Computed values

## cubic calcium zirconium trioxide
GW (G₀W₀@PBE) results
computed minimum direct energy gap: 5.304 eV

## Ti3V2N5 [R-3m], +3% uniaxial strain along [0001]
r²SCAN results
mean transverse normal strain: -0.761 %

## SrB$_6$ (strontium boride) [Pm$\bar{3}$m, no. 221], -0.8% uniaxial strain along [110]
vdW-DF-C09 results
remark: without LO-TO splitting
highest phonon wavenumber at q = 0 (without LO–TO splitting): 1270 cm^-1

## Ta2WCN2 [Pm], +3.6% uniaxial strain along [001]
AM05 results
N(E) within ~0.2 eV of E$_F$: 0.155 states/eV per atom

## CoFe [P$\bar{6}$m2, no. 187]
PBEsol results
remark: not the ground state
magnetic moment per atom: 2.03 μB/atom
experiment: CoFe (ordered CsCl type, Pm-3m): saturation moment per atom = 2.5 μB (298 K, atomically ordered, approximate value)

## CaCr$_2$O$_4$Sr [I4/mmm, no. 139]
PBE results
remark: not the ground state
N(E) within ~0.2 eV of E$_F$: 0.742 states/eV per atom
DOS spin polarization near E$_F$: 75.45 %

## Pb$_2$SSe [R$\bar{3}$m, no. 166]
PBEsol0 results
computed minimum direct energy gap: 1.216 eV
experiment: PbS0.5Se0.5 (alloy, Fm-3m): band gap = 0.33 eV (300 K)

## CoFe7B4 [Cmm2]
PET-OMat-S (machine-learned potential) results
Hill shear modulus: 125.3 GPa
E$_{VRH}$: 319.2 GPa
Poisson's ratio (Voigt–Reuss–Hill average): 0.274
longitudinal sound speed in the polycrystalline material: 7.279 km/s
polycrystalline shear wave velocity: 4.063 km/s
elastic-constant Debye temperature T$_D$: 647.7 K

## HfN$_5$NbTi$_3$ [R3m, no. 160], -1% biaxial strain in the (0001) plane
PBE results
lattice parameter a: 3.043 Å
unit-cell edge length c: 37.98 Å
ρ$_{calc}$: 7.931 g cm⁻³
average distance from each atom to its closest neighbor: 2.149 Å
minimum first-shell distance around Hf: 2.212 Å
longest Hf bond length in the first coordination shell: 2.214 Å

## CGeSiSn [Pmm2, no. 25]
PBE results
cell volume per atom: 18.7 Å3/atom

## Mo$_3$S$_8$V [Pmm2, no. 25], +0.5% biaxial strain in the (010) plane
PBE+D3(BJ) results
lattice parameter a: 3.164 Å
lattice constant b: 11.84 Å
unit-cell edge length c: 5.488 Å
ρ$_{calc}$: 4.809 g cm⁻³
average distance from each atom to its closest neighbor: 2.378 Å
minimum first-shell distance around V: 2.342 Å

## CNRuTa [P$\bar{6}$, no. 174]
PET-OMat-S (machine-learned potential) results
elastic constant C$_{11}$: 227.2 GPa
elastic constant C$_{12}$: 269.2 GPa
elastic constant C$_{13}$: 224.0 GPa
elastic constant C$_{33}$: 438.3 GPa
elastic constant C$_{44}$: 34.47 GPa

## Na3GdBr6 [R3]
PBE results
magnetic moment per atom: 0.70 μB/atom

## HfSnSe2Te2, sheet, +1.5% biaxial strain in its plane
PBE results
average distance from each atom to its closest neighbor: 2.765 Å
thickness excluding van der Waals radii: 3.362 Å
minimum first-shell distance around Sn: 2.799 Å
longest Sn bond length in the first coordination shell: 3.040 Å

## hieratite (potassium silicofluoride), -1.6% uniaxial strain along [001]
PET-OMat-S (machine-learned potential) results
cell volume per atom: 15.6 Å3/atom
experiment: unstrained K2SiF6 (Fm-3m): volume = 14.99 Å³/atom (diffraction)

## AuMnP [P$\bar{6}$2m, no. 189]
PBE results
remark: doubtful
ΔE$_f$: 0.11 eV per atom

## Ga4TeSeS2, sheet
r²SCAN results
remark: doubtful
electron affinity: 3.65 eV

## Cs$_2$Fe$_2$Li$_4$O$_5$ [P2$_1$/c, no. 14]
r²SCAN results
magnetic moment per atom: 0.00 μB/atom

## AsCsFe$_2$Si [I4mm, no. 107], spins ferromagnetic
optB88-vdW results
computed E$_{gap}$: 0.00 eV

## Ba$_2$Hf$_3$O$_9$Sr [P4/mmm, no. 123]
PBE results
ρ$_{calc}$: 7.897 g cm⁻³
average distance from each atom to its closest neighbor: 2.255 Å
lattice parameter a: 4.180 Å
mean distance between the Hf site and its first-shell neighbors: 2.088 Å

## B$_2$Te$_3$ [R$\bar{3}$c, no. 167]
rev-vdW-DF2 results
computed E$_{gap}$: 0.35 eV

## macedonite (lead titanium oxide)
PBEsol results
ΔE$_f$: -2.41 eV per atom
experiment: formation enthalpy = -1198.7 kJ/mol (macedonite, 298.15 K)

## GeSi$_3$ [R3m, no. 160], +1.5% biaxial strain in the (0001) plane, other dimensions held
GFN1-xTB (tight binding) results
remark: without LO-TO splitting
highest phonon wavenumber at q = 0 (without LO–TO splitting): 413 cm^-1
experiment: Si0.75Ge0.25 (diamond-type random alloy, Fd-3m): highest zone-centre phonon = 502 cm⁻¹ (film, 300 K, Raman scattering)

## AsInS$_4$, 2D sheet, +4% biaxial strain in its plane
revPBE results
remark: doubtful: the average over energy may be far from the value at the Fermi level itself, and can even change the other way
N(E) within ~0.2 eV of E$_F$: 0.475 states/eV per atom